Calculated properties

Task: estimate the PBEsol result for Al7AgY2 (P-4m2).
Answer: average volume per atom 19.3 Å³ per atom

Q: What does PBEsol give for LaCaSi4 (P6/mmm)?
A: The average volume per atom is 20.3 Å³ per atom.

Task: estimate the r²SCAN result for Na3H2F (P-3m1).
Answer: average volume per atom 13.1 Å³ per atom

Q: What does rVV10 give for PtS (platinum monosulfide) (P4_2/mmc) (+2% uniaxial strain parallel to [100])?
A: The average volume per atom is 19.7 Å³ per atom.
In experiments on unstrained PtS (P42/mmc), the volume is 18.36 Å³/atom (diffraction).